Crystal; Symmetry; Case; Functional; Remark; Result; experimental value
Zr4NiCu; P4/mcc; -; EAM (force field); -; "shear modulus (Hill average) 31.79 GPa; Young's modulus (Hill average) 87.53 GPa; elastic constant C11 138.2 GPa; elastic constant C12 121.0 GPa; elastic constant C13 96.72 GPa; elastic constant C33 159.0 GPa"; -
Sr2Bi3; C2/m; Sn substituting for Bi (9-fold site), 1 in 15; BLYP; doubtful: it includes the strain energy of another functional's geometry; substitution energy 0.44 eV; -
monoclinic FePTe(001) surface; P21/c; thickness t = 11.0 Å; EV93; -; work function 4.26 eV; -
Hf2MnB2; P4/mbm; -; HSE06 hybrid DFT; -; density of states within about 0.4 eV of the Fermi level 0.259 states/eV per atom; -
trigonal PdS; P-3m1; neutral S vacancy (VS), in-plane strain: +2% biaxial, plane: (0001), cell size: 36 atoms, μ_Pd at the Pd-rich limit; TPSS; doubtful: it includes the strain energy of another functional's geometry; formation energy 0.02 eV; -
Ti3Rh2In3; P-62m; neutral Ti-on-In antisite, 24-atom cell; HSE12s; -; density of states within about 0.4 eV of the Fermi level 0.516 states/eV per atom; -
monoclinic Zr3NbBi; C2/m; -; DFT (PBEsol); -; bulk modulus 106 GPa; -
monoclinic CsPdTe(010) surface; C2/m; thickness t = 4.6 Å; HSE06 hybrid DFT; -; ionization energy 3.78 eV; -
cubic SnHg3S4; P-43m; -; HSE06 hybrid DFT; -; formation energy -0.19 eV/atom; -
MgSnZn2O4; Cm; neutral Zn vacancy (site 1 of 2), 32-atom cell; HISS; -; "calculated widest gap near the Fermi level 1.571 eV; calculated gap between filled and empty levels 1.571 eV"; -
Cr3Pd2; -; slab cut parallel to the (110) plane, approximately 8 Å thick; HSE06 hybrid DFT; -; calculated band gap 0.00 eV; -
FeCoGaSi; F-43m; (110) surface, 3.9 Å film; DFT (PBEsol); -; surface energy 1.79 J/m2; -
tetragonal W4Ir5Zn; P4/mmm; neutral Ir vacancy (VIr) (site 2 of 3), 40 atoms per supercell, pure elements as reference; DFT (PBEsol); -; formation energy 4.01 eV; -
triclinic Cd8P15Te; P1; -; HSE06 hybrid DFT; -; "calculated widest gap near the Fermi level 1.405 eV; calculated gap between filled and empty levels 0.000 eV"; -
monoclinic ordered KNaZn1.5Cd0.5BiSb; Cm; -; r2SCAN meta-GGA; -; "density 5.145 g/cm³; mean distance to the nearest neighbour 2.921 Å; lattice constant a 20.53 Å; lattice constant b 4.623 Å; lattice constant c 8.067 Å; β of the conventional cell 112.7 °"; -
cubic Nb3Ru; Fm-3m; neutral C interstitial (C_i), 32 atoms per supercell, pure elements as reference; r2SCAN meta-GGA; -; formation energy 0.51 eV; -
trigonal TaMo3S3Se5; P3m1; -; HSE06 hybrid DFT; -; density of states within about 0.4 eV of the Fermi level 0.169 states/eV per atom; -
InGa3TeSe3; Cm; sheet, 1 layer; HSE06+D3; -; "mean distance to the nearest neighbour 2.518 Å; height between the outermost atoms 5.241 Å; lattice constant a 3.898 Å; lattice constant b 6.751 Å"; -
monoclinic CaCdNb4O12; C2/m; -; DFT (PBEsol); doubtful: the cell and its end members may not have kept one structure; energy of mixing from CaNb2O6 and CdNb2O6 in the P-31m structure 1.251 meV/atom; -
trigonal Ni2AgTe3; P-3m1; neutral Ag-on-Ni antisite (AgNi) (next to 6 Te), periodic cell with 36 atoms; HSE06 hybrid DFT; -; density of states within about 0.4 eV of the Fermi level 0.198 states/eV per atom; -
tetragonal Sr3Sc2Cu2O5Se2; I4/mmm; neutral Cu vacancy (VCu), periodic cell with 28 atoms; HSE06 hybrid DFT; -; "calculated widest gap near the Fermi level 2.993 eV; calculated gap between filled and empty levels 0.000 eV"; undoped Sr3Sc2Cu2O5Se2 (I4/mmm): band gap 2.9 eV
trigonal CsCrVCl6(11-20) surface; P312; thickness t = 12.4 Å; DFT (PBEsol); -; largest spin moment on one atom 3.111 μB; -
orthorhombic LaLu2NiAl3Ge2; Amm2; -; r2SCAN meta-GGA; -; volume 19.5 Å³/atom; -
triclinic Zr2Co12GaSi6; P1; dopant pair: middle; DFT (PBEsol); -; calculated gap between filled and empty levels 0.000 eV; -